Computed values

BLYP run on Tl2TeBr6 in P4/mnc, tetragonal (remark: it relaxed far from the starting structure) finished: volume = 41.4 Å³ per atom; vs measured: volume = 33.10 Å³/atom (diffraction)
LAK run on CeRh3 in Pm-3m finished: volume = 17.4 Å³ per atom; vs measured: volume = 16.28 Å³/atom (diffraction)
HSE06 run on cubic SrF2 in Fm-3m finished: volume = 16.4 Å³ per atom; vs measured: volume = 16.26 Å³/atom (diffraction)
PBE0 run on URu2Si2 in I4/mmm finished: volume = 16.5 Å³ per atom; vs measured: volume = 16.40 Å³/atom (diffraction)